Calculated properties

ScHf3C2S2 [P3m1, No. 156] was studied in optB86b-vdW, where its volume equals 14.8 Å³ per atom.
Sc2GaN3 [I4/mmm, No. 139] (+1% biaxial strain in the (001) plane) was studied in HSE06 hybrid DFT, where its volume equals 10.9 Å³ per atom.
Within r2SCAN meta-GGA, WSe3 [Im-3, No. 204] (-1% biaxial strain in the (001) plane) is found to have a density of 7.924 g/cm³, a mean distance to the nearest neighbour of 2.473 Å, a shortest distance from W to its first shell of neighbours of 2.470 Å, a longest distance from W to its first shell of neighbours of 2.483 Å and a strain normal to the (001) plane of 0.487 %.
Within rev-vdW-DF2, CaO [P6_3mc, No. 186] is found to have a volume of 16.7 Å³ per atom. Experimentally, CaO (Fm-3m) has a volume of 13.95 Å³/atom (298 K, diffraction).
RuN2 [Pnnm] was studied in PBEsol+DMFT, where its largest lasting moment of a d shell in the paramagnet equals 0.134 μB, its largest instantaneous moment of a d shell equals 1.465 μB and its mass enhancement of the quasiparticles equals 1.194.
Within TASK, CsRbLi4Sb2 [Pmm2] (remark: doubtful) is found to have a hole mass (harmonic mean over directions) of 0.483 m_e.
Within PET-OMAD-S+D3(BJ) (machine-learned potential), GaSF [R3m, No. 160] (at 6 GPa) (remark: without LO-TO splitting) is found to have a highest zone-center phonon frequency of 626 cm⁻¹.
Mg2Al2S3Te2 [P-3m1, No. 164] was studied in rev-vdW-DF2, where its lowest optical phonon at the zone centre (negative if imaginary) equals 31.90 cm⁻¹.